DFT results

With r2SCAN meta-GGA, we obtain for Sr2RhO4 (I4/mmm) a magnetization M of 0.16 μB per atom. With PBE+U, we obtain for HfTi$_2$VO$_8$ (Cm) (+1.5% isotropic strain within the (001) plane) a magnetization M of 0.08 μB per atom. With vdW-DF-cx, we obtain for TiFeCoNi (Pmm2) (constrained to the MnFeCoNi lattice) a magnetization M of 0.29 μB per atom. Calculations on TiHf$_2$NbO$_8$ (Cmmm) (+2.4% isotropic strain within the (001) plane) with WC yield a magnetization M of 0.07 μB per atom. Calculations on L12 Fe3Pt (Pm-3m) with revPBE yield a magnetization M of 2.13 μB per atom. In the lab, it shows a saturation moment per atom of 2.15 μB. Calculations on K2NiVF8 (P2/c) with PBE+U yield a magnetization M of 0.25 μB per atom. Calculations on MnCoPd3Ni3 (P-4m2) (+0.5% biaxial strain in the (001) plane) with DFT (PBE) yield a magnetization M of 1.07 μB per atom. With DFT (PBEsol), we obtain for SrFeNS$_2$ (P4/mmm) a magnetization M of 0.30 μB per atom.